DFT results

Crystal & Symmetry & System & Theory & Result & experimental value \\
\hline
rutile tin dioxide & - & - & optB88-vdW & modulus of rigidity (Hill average) 82.55 GPa; E$_{VRH}$ 211.3 GPa; elastic tensor component C$_{11}$ 200.1 GPa; elastic tensor component C$_{12}$ 133.3 GPa; elastic tensor component C$_{13}$ 112.7 GPa & shear modulus 101.7 GPa, Young's modulus 263 GPa (298 K), C11 261.7 GPa (single crystal), C12 177.2 GPa (single crystal), C13 155.5 GPa (cassiterite (rutile structure), 298 K) \\
hexagonal TiZn$_{2}$ & P6$_{3}$/mmc & under uniaxial strain of -1.5% in the [11$\bar{2}$0] direction & revPBE & electronic density of states near the Fermi level (within about 0.4 eV) 0.634 states/eV per atom; spin polarization P close to the Fermi level -11.68 %; maximum spin magnetic moment on a single atom 1.007 Bohr magnetons & - \\
rhombohedral ScGaN$_{2}$ & R$\bar{3}$m & - & optB88-vdW & heat of formation -1.14 eV/atom & - \\
rhombohedral Ag$_{2}$Co$_{3}$ & R$\bar{3}$m & - & MACE-MPA-0 (machine-learned potential) & elastic tensor component C$_{44}$ 22.13 GPa; Voigt-Reuss-Hill Poisson ratio ν$_{VRH}$ 0.354; polycrystalline longitudinal sound velocity 4.394 km/s; S-wave velocity of the polycrystalline material 2.091 km/s; Debye characteristic temperature from elastic data 291.2 K & - \\
Fe2Co2N & P4/mmm & - & DFT-PBE & magnetic moment per atom 1.60 μB per atom & - \\
rhombohedral Li$_{2}$TaNbS$_{6}$ & R3 & - & DFT-PBEsol & theoretical band-gap energy 0.55 eV & - \\
W3MoSi8 & C2/m & -2.25% uniaxial strain along [100] & DFT-PBEsol & mean atomic volume 13.2 Å³ per atom & - \\
trigonal MgCoO$_{2}$ & P3m1 & constrained to the MgMnO$_{2}$ lattice & PET-OMat-S (machine-learned potential) & elastic tensor component C$_{44}$ 37.03 GPa & - \\
rhombohedral Mg$_{2}$PI & R3m & - & SevenNet-l3i5+D3(BJ) (machine-learned potential) & heat of formation -0.74 eV/atom & - \\
tetragonal Sn$_{2}$GeSi & P$\bar{4}$m2 & under uniaxial strain of -1% in the [110] direction & DFT (r2SCAN) & average transverse strain 0.296 % & - \\
monoclinic Cd$_{2}$SSe & Cm & Cm ordering, 56% unlike pairs & DFT-PBE & heat of formation -0.62 eV/atom & - \\
trigonal PbBrI & P3m1 & (0001) plane strained biaxially by +0.8% & GW (G0W0@PBE) & theoretical direct band gap 3.379 eV & - \\
monoclinic Zr$_{2}$Ti$_{3}$N$_{5}$ & C2/m & - & DFT (LDA) & mean atomic volume 10.1 Å³ per atom & - \\
hexagonal MoRu & P$\bar{6}$m2 & - & DFT (LDA) & electronic density of states near the Fermi level (within about 0.2 eV) 0.894 states/eV per atom; average band velocity magnitude at E$_{F}$ 5.133 10⁵ m/s & - \\
calcite-type aluminum orthoborate & - & - & BLYP & m$_{h}$* (harmonic average over directions) 1.341 m_0 & - \\
trigonal TiSiC$_{2}$ & P3m1 & (0001) plane strained biaxially by -2.4% & hybrid DFT (HSE06) & theoretical band-gap energy 1.46 eV & - \\